Within OFR2, tetragonal uranium copper arsenide UCuAs2 in No. 129 (under biaxial strain of +1.5% in the (001) plane) is found to have a density of states N(E) averaged over approximately E_F ± 0.2 eV of 0.982 states/eV per atom, a near-E_F spin polarization of 73.00 % and a largest atomic spin magnetic moment of 2.098 μ_B.
Within DFT (r2SCAN), orthorhombic CdHg2SSe2 in No. 44 is found to have a mean atomic volume of 28.2 Å³/atom.
monoclinic lutetium bromide Lu2Br5 in No. 11 (uniaxial strain ∥ [010]: -1.5%) was studied in r2SCAN+D3(BJ), where its energy relative to the unstrained structure equals 1.286 meV atom⁻¹ and its uniaxial stress (+ tensile, − compressive) equals -1.017 GPa.
Within TASK, rhombohedral barium aluminum hafnium oxide BaAl2HfO6 in No. 148 is found to have a calculated E_g of 6.67 eV.
Within MVS, Gd2WO6 in I-42m is found to have a total magnetic moment per atom of 1.56 μ_B/atom.
C12H12CrO6 in R3 was studied in r2SCAN+D3(BJ), where its a-axis length equals 12.35 Å, its calculated density equals 1.690 g/cm³, its mean nearest-neighbour distance equals 1.136 Å, its minimum first-shell coordination distance d_min of H equals 0.985 Å and its maximum first-shell H–neighbour separation r_max equals 1.094 Å. Measurements on it find a = 12.698, c = 6.858 Å (293 K, diffraction).
Within MACE-MPA-0 (machine-learned potential), tetragonal Ti4WCu3 intermetallic in No. 123 is found to have a G_VRH of 45.75 GPa, an E_Hill of 122.3 GPa, an elastic stiffness coefficient c11 of 168.0 GPa, an elastic stiffness coefficient c12 of 119.2 GPa, an elastic stiffness coefficient c13 of 103.8 GPa and an elastic stiffness coefficient c33 of 141.7 GPa.
Within HSE06+D3(BJ), trigonal Pt2Se7TeZr2 in No. 156 (+1.2% shear, axes [1-100] and [11-20]) is found to have a density of states N(E) averaged over approximately E_F ± 0.4 eV of 0.103 states/eV per atom.
Within DFT-PBEsol, rhombohedral lead zirconium nitride PbZrN2 in No. 166 is found to have a G_VRH of 97.78 GPa, an E_Hill of 243.7 GPa, an elastic stiffness coefficient c11 of 311.9 GPa, an elastic stiffness coefficient c12 of 83.56 GPa and an elastic stiffness coefficient c13 of 82.30 GPa.
Within DFT (r2SCAN), NiAs-type ScTe in No. 194 (uniaxial strain ∥ [11-20]: -1.6%) is found to have a calculated density of 5.606 g/cm³, a mean nearest-neighbour distance of 2.944 Å, a minimum first-shell coordination distance d_min of Sc of 2.944 Å, a maximum first-shell Sc–neighbour separation r_max of 2.953 Å and an average Poisson strain of 0.452 %. Measurements on unstrained ScTe (hexagonal, P63/mmc) find a density of 5.65 g/cm³ (298 K).
Within SCAN, orthorhombic HgSeSnTe in No. 38 (remark: doubtful: it includes the strain energy of another functional's geometry) is found to have a formation energy of -0.10 eV atom⁻¹.
monoclinic nickel aluminum chloride NiAlCl6 in No. 12 (under biaxial strain of +3% in the (100) plane) was studied in HSEsol, where its total magnetic moment per atom equals 0.12 μ_B/atom.
Within DFT-PBEsol, monoclinic gallium vanadium oxide GaVO4 in No. 12 is found to have an orientationally averaged effective hole mass (harmonic average) of 2.274 m_0.
rhombohedral HgO8S2Sr in No. 148 was studied in SevenNet-l3i5 (machine-learned potential), where its elastic stiffness coefficient c44 equals 6.50 GPa, its Poisson's ratio (Hill) equals 0.395, its isotropic aggregate V_P equals 3.658 km s⁻¹, its aggregate shear-wave velocity V_S equals 1.526 km s⁻¹ and its Debye characteristic temperature from elastic data equals 215.7 K.
monoclinic CdCu2S2Se2Sn in No. 7 was studied in optB88-vdW (remark: doubtful: it includes the strain energy of another functional's geometry), where its configurational energy (Fmm2 ordering taken as zero) equals -2.158 meV atom⁻¹.
tetragonal lead iridium oxide Pb2IrO4 in No. 123 was studied in DFT (r2SCAN) (remark: doubtful: a missing or small moment may come from starting with too little spin, or none), where its calculated density equals 9.714 g/cm³, its mean nearest-neighbour distance equals 2.134 Å, its a-axis length equals 5.957 Å, its cell parameter along the c axis equals 3.230 Å and its average Pb-site bond length (8 nearest neighbors) equals 2.661 Å.